Computed values

Task: estimate the DFT-PBEsol result for Ti (space group No. 191).
Answer: cell parameter a 4.515 Å, c-axis length 2.799 Å, mass density 4.825 g/cm³, mean nearest-neighbor separation 2.671 Å, min. Ti–1NN distance 2.607 Å and d_max from Ti to its first coordination shell 2.959 Å
When it is measured, a = 4.613, c = 2.825 Å (5.7 K, X-ray diffraction). When Ti (phase not stated) is measured, the density is 4.51 g/cm³ (one of several solid forms).

Task: estimate the DFT-PBEsol result for C2NbTa (space group No. 166).
Answer: cell parameter a 3.144 Å, c-axis length 15.40 Å, mass density 11.25 g/cm³ and mean nearest-neighbor separation 2.218 Å

Task: estimate the DFT-PBEsol result for AuCu3-type In3Y (space group No. 221).
Answer: cell parameter a 4.566 Å, mass density 7.560 g/cm³ and mean nearest-neighbor separation 3.229 Å
Measurements on it find a = 4.593 Å.

Q: What does DFT-r2SCAN give for cubic K2SiF6 (space group Fm-3m)?
A: The cell parameter a is 8.017 Å, the mass density is 2.840 g/cm³ and the mean nearest-neighbor separation is 1.956 Å.
In the lab, it shows a = 8.184 Å (hieratite, X-ray powder diffraction) and a density of 2.75 g/cm³ (hieratite).

Task: estimate the DFT-PBEsol result for BiS2Tl (space group No. 166) (at 4 GPa).
Answer: cell parameter a 4.003 Å, c-axis length 21.04 Å, mass density 8.149 g/cm³, mean nearest-neighbor separation 2.848 Å, min. Bi–1NN distance 2.792 Å and d_max from Bi to its first coordination shell 2.792 Å
As measured, BiS2Tl (R-3m) at ambient pressure has a = 4.104, c = 21.93 Å (X-ray diffraction).

Q: What does DFT-PBEsol give for CGeTi2 MAX phase (at 6 GPa)?
A: The cell parameter a is 3.018 Å, the c-axis length is 12.75 Å, the mass density is 5.955 g/cm³, the mean nearest-neighbor separation is 2.236 Å, the min. Ge–1NN distance is 2.681 Å and the d_max from Ge to its first coordination shell is 3.018 Å.
Experiment gives CGeTi2 (H-phase, P63/mmc) at ambient pressure a = 3.079, c = 12.93 Å (X-ray diffraction). Experiment gives CGeTi2 (P63/mmc) at ambient pressure a density of 5.68 g/cm³ (theoretical density from lattice parameters).

Task: estimate the DFT-PBEsol result for AlAsBN (space group No. 160) (at 2 GPa).
Answer: cell parameter a 3.238 Å, c-axis length 16.19 Å, mass density 4.295 g/cm³, mean nearest-neighbor separation 1.785 Å, min. Al–1NN distance 1.947 Å and d_max from Al to its first coordination shell 1.947 Å

Task: estimate the DFT-PBEsol result for T2-Al2C2Mg (-1% uniaxial strain along [11-20]).
Answer: cell parameter a 3.377 Å, c-axis length 5.779 Å, mass density 2.997 g/cm³, mean nearest-neighbor separation 2.092 Å, min. Al–1NN distance 1.997 Å and d_max from Al to its first coordination shell 2.203 Å
When unstrained Al2C2Mg (P-3m1) is measured, a = 3.377, c = 5.817 Å (298 K, diffraction).